Computed values

With r2SCAN0, we obtain for Y16Al15TiO48 (space group P-1, No. 2) a volume of 10.1 Å³/atom. Calculations on GaMo4Te4Se4 (space group F-43m, No. 216) with r2SCAN+rVV10 yield a volume of 23.4 Å³/atom. Measurements on it find a volume of 23.03 Å³/atom (diffraction). Calculations on ScAgIn (space group P-62m, No. 189) with r2SCAN yield a volume of 21.3 Å³/atom. Calculations on Ga2Si2O7 (space group P21/c, No. 14) with r2SCAN+rVV10 yield a volume of 10.8 Å³/atom. With r2SCAN, we obtain for Sc4Hf12H (space group P3m1, No. 156) (spin-unpolarized) a volume of 21.4 Å³/atom. With PBEsol, we obtain for Hf15IrGe16 (space group Cm) a volume of 17.8 Å³/atom. With r2SCAN, we obtain for Pb16Ti15MoO48 (space group Fmm2) a volume of 13.1 Å³/atom. With r2SCAN, we obtain for W5Re (space group Cmmm, No. 65) a volume of 15.7 Å³/atom.